Simulation summary

inverse Heusler Fe$_{2}$CoGe, [001] axis strained uniaxially by +2% by PBEsol+DMFT => largest lasting moment of a d shell in the paramagnet 2.447 μB, largest instantaneous moment of a d shell 2.675 μB
φ-AgIn$_{2}$ (I4/mcm), [001] axis strained uniaxially by +1.5% by r2SCAN+SOC => density of states within about 0.2 eV of the Fermi level 0.374 states/eV per atom
15R-ZnS by GGA-PBEsol => volume 19.2 Å³/atom; vs measured: volume = 19.85 Å³/atom (15-layer polytype, diffraction)
C10H6Cl2N4 (P-1) by rVV10 => computed band gap 1.54 eV
Pd$_{5}$Ag (C2/m) by r²SCAN => lattice constant a 4.838 Å, lattice constant b 8.335 Å, lattice constant c 4.844 Å, density 11.59 g/cm³, mean distance to the nearest neighbour 2.764 Å, β of the conventional cell 110.1 °
Ti4N3 (R-3m) by GFN1-xTB (tight binding) => lowest optical phonon at the zone centre (negative if imaginary) 118.3 cm⁻¹
LaAu$_{6}$Si$_{2}$ (P4/mmm), (001) plane strained biaxially by -1.6% by HSE06 => computed band gap 0.00 eV
CaSnO3 (R-3) by M08-SO => computed band gap 7.44 eV; vs measured: band gap = 4.4 eV (powder, optical absorption)
4H-SiC, under +3% shear between [1$\bar{1}$00] and [11$\bar{2}$0] by r²SCAN => hole mass (harmonic mean over directions) 0.663 m_e, energy relative to the unstrained cell 6.075 meV/atom, shear stress 6.283 GPa; vs measured: unstrained SiC (4H, P63mc): hole mass = 1 m_e (300 K)
CoNiW$_{2}$P$_{4}$ (P$\bar{3}$m1), under +3% shear between [0001] and [1$\bar{1}$00] by LDA => density of states within about 0.2 eV of the Fermi level 0.332 states/eV per atom
ZnSnSb$_{2}$ (I$\bar{4}$2d) by r²SCAN => computed band gap 0.18 eV; vs measured: band gap = 0.4 eV
RbCdSbCl$_{6}$ (P312) by GGA-PBEsol => formation energy -1.25 eV/atom